First-principles data

- Hf4Ta2O13 in Ima2, start: r²SCAN: GW (G0W0 from r2SCAN) calculated band gap E$_g$ 4.62 eV
- Cr$_3$Co$_4$Li$_3$O$_{10}$ in C2, no. 5: r2SCAN+U calculated band gap E$_g$ 2.10 eV
- AlRu$_2$Si in Fm-3m, no. 225: PBE B$_0$ 234 GPa
- NbIBr$_3$ in Cm, no. 8: HSE06 calculated band gap E$_g$ 0.94 eV
- aurous iodide in P4$_2$/ncm, no. 138: r2SCAN+rVV10 mass density 8.43 g/cm3, cohesive energy of the solid 2.66 eV/atom; vs experiment: density = 8.25 g/cm³ (293 K, pycnometry), cohesive energy = 117.4 kcal/mol (298 K)
- BaCs$_2$Te$_2$ in C2/c, no. 15: r2SCAN calculated smallest direct band-gap energy E$_g$,dir 2.46 eV
- LaSbAs in C2/m, no. 12: r2SCAN+rVV10 magnetic moment 0.00 μB/atom
- HAsOBr2 in P-1: rev-vdW-DF2 magnetic moment 0.00 μB/atom
- Tm6MnAu2 in P-62m: a learned potential, on a structure that the potential relaxed and DFT didn't V$_{MLIP}$ (MLIP-relaxed geometry, not DFT-relaxed) 24.25 Å3/atom, MLFF formation energy E$_{form}$ of the MLFF-optimised structure without DFT re-optimisation -0.358 eV/atom, ΔE$_{MLIP}$ vs. competing phases (MLIP-relaxed, not DFT-relaxed) 66 meV atom⁻¹
- Ru$_3$LaSi$_2$ in Imma, no. 74: r2SCAN magnetic moment 0.01 μB/atom
- BaAg2O4 in Cmmm: HSE06 bulk modulus K at the HSE06 level 59 GPa, shear modulus (HSE06) 24 GPa, E (HSE06) 63 GPa
- MnCoCa$_2$O$_6$ in P2$_1$/c, no. 14: r2SCAN+U magnetic moment 0.40 μB/atom
- NaNiGe in P213: r2SCAN mass density 4.23 g/cm3, formation energy with respect to competing phases 209 meV atom⁻¹, cohesive energy of the solid 3.24 eV/atom, N(E$_F$) 0.49 per eV per atom
- Cr2B2O5 in Cmmm: r2SCAN+U mass density 1.98 g/cm3
- V$_3$NbO$_6$ in P2$_1$, no. 4: r2SCAN+U calculated band gap E$_g$ 0.74 eV
- InEuBS$_4$ in Cc, no. 9: r2SCAN+rVV10 maximum on-site magnetic moment 6.81 μ_B, saturation magnetisation μ_0M_s 0.53 T, ferromagnetic stabilization energy relative to the lowest competing magnetic order 2 meV per magnetic atom
- NbBi$_2$O$_5$Cl in Cm, no. 8: HSE06+D3 magnetic moment 0.00 μB/atom
- BaFe2O4 in Cmc21, transition: Néel: r2SCAN+U fit to orders, Monte Carlo Néel point from a spin-model fit to magnetic orders 725 K; vs experiment: Néel temperature = 900 K
- CrMgRb$_2$F$_6$ in P4/mmm, no. 123: r2SCAN+U atomic volume 14.2 Å3/atom
- Be$_2$B$_2$O$_3$ in I4$_1$/amd, no. 141: r2SCAN mass density 3.01 g/cm3, formation energy with respect to competing phases 402 meV atom⁻¹, cohesive energy of the solid 6.01 eV/atom
- FeNa$_2$F$_6$ in P4$_2$/mnm, no. 136: r2SCAN+U mass density 3.01 g/cm3, formation energy with respect to competing phases 8 meV atom⁻¹
- AuCsO$_2$ in Cmcm, no. 63: r2SCAN+rVV10 ΔE$_f$ -0.90 eV/atom
- HgAs2O6 in P-31m: r2SCAN+rVV10 atomic volume 11.4 Å3/atom; vs experiment: volume = 11.28 Å³/atom (293 K, diffraction)
- YAgCs$_2$Cl$_6$ in Fm-3m, no. 225: r2SCAN mass density 3.64 g/cm3, formation energy with respect to competing phases -16 meV atom⁻¹, cohesive energy of the solid 3.79 eV/atom